{"compound": "CsCl-type LuPd", "method": "BEEF-vdW", "total magnetic moment per atom [Bohr magnetons per atom]": 0.0}
{"compound": "fcc Ca", "observed": "shear modulus 7.36 GPa (fcc, 298 K, annealed), Young's modulus 20 GPa (fcc), Poisson's ratio 0.31 (348 K), C11 22.8 GPa (single crystal), C12 16 GPa (single crystal)", "method": "r²SCAN0", "shear modulus (isotropic average) [GPa]": 11.6, "isotropic modulus of elasticity E [GPa]": 28.6, "polycrystalline Poisson's ratio ν": 0.227, "elastic stiffness coefficient c11 [GPa]": 24.2, "elastic stiffness coefficient c12 [GPa]": 14.0, "elastic stiffness coefficient c13 [GPa]": 14.0}
{"compound": "trigonal FeBr2", "space_group": "P-3m1", "observed": "a = 3.776 Å (CdI2-type)", "method": "r²SCANh", "lattice parameter a [Å]": 3.774, "unit-cell parameter c [Å]": 6.488}
{"compound": "monoclinic P2Se5", "space_group": "P2_1/c", "method": "r²SCAN+D3", "E_f [eV/atom]": 0.0}
{"compound": "monoclinic KYbSiS4", "space_group": "P2_1", "method": "optB88-vdW", "m_spin(Yb) [μ_B]": 0.55}
{"compound": "ZrCl3", "space_group": "P63/mcm", "observed": "ZrCl3 (C2/m): volume 40.84 Å³/atom (diffraction)", "method": "r²SCAN-L", "cell volume per atom [Å³ per atom]": 28}
{"compound": "skutterudite LaRu4Sb12", "observed": "a = 9.273 Å", "method": "SCAN", "lattice parameter a [Å]": 9.285}
{"compound": "stannite Cu2CdSnSe4", "observed": "a = 5.834, c = 11.404 Å (diffraction)", "method": "r²SCAN0", "lattice parameter a [Å]": 5.847, "unit-cell parameter c [Å]": 11.428}
{"compound": "BiTeI", "space_group": "P3m1", "system": "on the r2SCAN+rVV10 structure", "observed": "band gap 0.38 eV", "method": "r²SCAN with spin-orbit coupling, by independent particles and with the shift to HSE06's gap, where absorption reaches 1 per μm", "calculated E_g (optical) [eV]": 0.58}
{"compound": "orthorhombic GdFeO3", "observed": "saturation moment per atom 0.0098 μB (orthoferrite, in a saturating field, weak ferromagnetic moment of canted antiferromagnet)", "method": "revPBE", "remark": "in its own antiferromagnetic order", "total magnetic moment per atom [Bohr magnetons per atom]": 0.0}
{"compound": "hexagonal BaTiSi3O9", "space_group": "P-6c2", "method": "PBE", "E_f [eV/atom]": -2.9}
{"compound": "monoclinic Cs3Nb2AsSe11", "space_group": "Cc", "method": "PBEsol", "lattice parameter a [Å]": 15.042, "b [Å]": 13.908, "unit-cell parameter c [Å]": 10.083, "interaxial angle β [degrees]": 96.86}
{"compound": "orthorhombic CsDyZnTe3", "space_group": "Cmcm", "observed": "volume 35.46 Å³/atom (153 K, diffraction)", "method": "PBEsol", "cell volume per atom [Å³ per atom]": 35}
{"compound": "orthorhombic BaY2CuO5", "space_group": "Pnma", "method": "r²SCAN0", "remark": "in its own antiferromagnetic order", "total magnetic moment per atom [Bohr magnetons per atom]": 0.0}
{"compound": "cubic UAl3", "space_group": "Pm-3m", "observed": "formation enthalpy -108.4 kJ/mol (298 K, adiabatic calorimetry)", "method": "PET-OMATPES (a learned potential that was trained on r²SCAN), at its own relaxed structure and not DFT's", "E_f [eV/atom]": -0.2}
{"compound": "antiperovskite Fe4N", "observed": "a = 3.784 Å (γ')", "method": "RPBE", "lattice parameter a [Å]": 3.826}